Computed values

HSE06 run on LiAlI4, 2D form finished: theoretical Eg (direct) = 2.817 eV
B3LYP run on tetragonal ordered In0.5Al0.5Sb (#115), +2% (110) biaxial strain finished: theoretical Eg (direct) = 1.345 eV
PBE0@PBE run on tetragonal Li4NH (#88), +2% biaxial strain parallel to (100), zero out-of-plane strain finished: theoretical Eg (direct) = 4.088 eV
r2SCAN run on HfO2 (Pca21) finished: theoretical Eg (direct) = 5.108 eV; vs experimental value: HfO2 (phase not stated): smallest direct gap 5.9 eV
r2SCAN0 run on CuPt-ordered GaP0.5As0.5 (#160) finished: theoretical Eg (direct) = 2.790 eV; vs experimental value: GaP0.5As0.5 (alloy, F-43m): smallest direct gap 2.04 eV (polycrystal, 1e+17 carriers per cm³, 300 K, electroreflectance)
revPBE run on rhombohedral MgCdInGa3O8 (#160) finished: theoretical Eg (direct) = 2.028 eV
GW (G0W0@LDA) run on cubic BaTiO3 (#221), lattice fixed to that of SrTiO3 finished: theoretical Eg (direct) = 3.348 eV; vs experimental value: unstrained BaTiO3 (Pm-3m): band gap 3.41 eV (thermal gap from high-temperature equilibrium conductivity (above 600 C), conductivity minimum vs PO2)
PBEsol run on orthorhombic SrHfO3 (#74) finished: theoretical Eg (direct) = 4.064 eV; vs experimental value: SrHfO3 (Pnma): band gap 6.1 eV (film, spectroscopic ellipsometry)
HSE06 run on trigonal ScInAlN3 (#156), +1.5% [11-20] uniaxial strain finished: theoretical Eg (direct) = 2.935 eV
HSE06@PBE run on K2SeBr6 (Fm-3m), +1% uniaxial strain along [111] finished: theoretical Eg (direct) = 2.749 eV
GW (G0W0@PBE) run on cubic Tl2TeCl6 (#225), -2% [001] uniaxial strain finished: theoretical Eg (direct) = 3.627 eV
HSE06@PBE run on ordered HfSe0.75S1.25, 2D form, biaxial in-plane strain ε = +1.2% finished: theoretical Eg (direct) = 1.692 eV